formula  space group  case  theory  remark  result  lab value
HfSi  Cmmm  -  GGA-PBEsol  -  volume 17.0 Å³ per atom  HfSi (Pnma): volume 16.97 Å³/atom (diffraction)
Co2PtNi9  P4/mmm  -  MACE-MPA-0 (machine-learned potential)  without LO-TO splitting  top optical phonon 257 cm⁻¹  -
CrPbO4  Cmmm  -1% biaxial strain in the (001) plane  GGA-PBEsol  -  longest distance from Pb to its first shell of neighbours 2.183 Å; strain normal to the (001) plane 0.798 %  -
MnZnSeTe  P3m1  -  LDA  not the ground state  density of states within about 0.2 eV of the Fermi level 0.519 states/eV per atom; mean Fermi velocity 3.463 10⁵ m/s; spin polarisation near the Fermi level -9.22 %; largest spin moment on one atom 4.012 μB  -
TiGeO4  Cmmm  on the lattice of SnGeO4  rigid-ion Morse (force field)  -  bulk modulus 178 GPa  -
TaNbO5  Pmn21  -  RPBE  -  theoretical band gap 2.21 eV  -
gray tin (Sn)  -  under uniaxial strain of -0.8% in the [001] direction  GGA-PBEsol  -  density of states within about 0.2 eV of the Fermi level 0.065 states/eV per atom; energy relative to the unstrained cell 0.341 meV/atom; uniaxial stress, positive in tension -0.322 GPa  -
Ti8CN3  C222  (001)-plane biaxial strain: +2%  GGA-PBEsol  -  volume 12.8 Å³ per atom  -
TaN  P63mc  -  LDA  -  bulk modulus 276 GPa  TaN (P-6m2): bulk modulus 351 GPa (powder, in situ high-pressure X-ray diffraction)
YSc  P-6m2  under uniaxial strain of +0.75% in the [0001] direction  PET-MAD-S 1.6 (machine-learned potential)  -  energy relative to the unstrained cell 0.387 meV/atom; uniaxial stress, positive in tension 0.542 GPa  -
alpha-FeF3  -  +3.38% shear deformation between [11-20] and [1-100]  r²SCAN  -  net moment 0.00 μB per atom  -
CaHfCd4Sb4  P2/m  -  MACE-MPA-0 (machine-learned potential)  doubtful: it relaxed to a cell whose proportions differ from the given one's by over 8%  volume 27.7 Å³ per atom  -
L12 CuAu3  -  -  r²SCAN  doubtful  density of states within about 0.2 eV of the Fermi level 0.244 states/eV per atom; mean Fermi velocity 9.587 10⁵ m/s  -
Ca2ZrSnO6  P4/mmm  -  r²SCAN  doubtful: it includes the strain energy of another functional's geometry  energy of formation -2.91 eV per atom  -
NbFeCo3Cu3  P-4m2  -3.6% uniaxial strain along [001]  PET-OMat-S (machine-learned potential)  -  volume 12.0 Å³ per atom  -
β-AgBiSe2  -  (10-10)-plane biaxial strain: +1.6%  GGA-PBE  -  lattice constant a 4.165 Å; lattice constant c 20.16 Å; density 7.693 g/cm³; mean distance to the nearest neighbour 2.892 Å; shortest distance from Se to its first shell of neighbours 2.861 Å; longest distance from Se to its first shell of neighbours 2.997 Å  unstrained AgBiSe2 (P-3m1): density 7.95 g/cm³ (300 K, X-ray density); unstrained AgBiSe2 (R-3m): a = 4.165, c = 19.793 Å (diffraction)
ZrTiO4  P21212  (010)-plane biaxial strain: -0.5%  GGA-PBE  -  volume 11.6 Å³ per atom  -
MgPbSSe  R3m  -2.4% biaxial (11-20) strain at constant perpendicular cell length  GGA-PBE  -  hole mass (harmonic mean over directions) 0.279 m_e; energy relative to the unstrained cell 12.45 meV/atom; mean in-plane stress, positive in tension -3.643 GPa  -
Ta2O5  Cmmm  -  GGA-PBEsol  -  hole mass (harmonic mean over directions) 2.162 m_e  -
HfZrO4  Pc  -  GGA-PBE  -  hole mass (harmonic mean over directions) 1.905 m_e  -
NaTlZn2F6  Pmm2  at 7.5 GPa  GGA-PBE  -  mean electron mass 0.58 electron masses  -
CdZnSSe  Pmm2  (010)-plane biaxial strain: +2%  GGA-PBE  doubtful  mean electronic relative permittivity 7.059; long-wavelength refractive index (mean over directions) 2.657  -
GeZr3O8  R-3m  -  SevenNet-0 (machine-learned potential)  -  lowest optical phonon at the zone centre (negative if imaginary) -172.4 cm⁻¹  -
MgZn3S2Te2  P3m1  -  GGA-PBEsol  doubtful: it includes the strain energy of another functional's geometry  energy of formation -0.70 eV per atom  -